[SevenNet-0 (machine-learned potential)] In7 Pt3 [Im-3m, no. 229]: atomic volume = 22.2 A^3/atom [lab value: volume 20.95 Å³/atom (293 K, diffraction)]
[LDA] Fe4SnGe7 [Amm2] (remark: doubtful: it includes the strain energy of another functional's geometry): enthalpy of formation = -0.04 eV/atom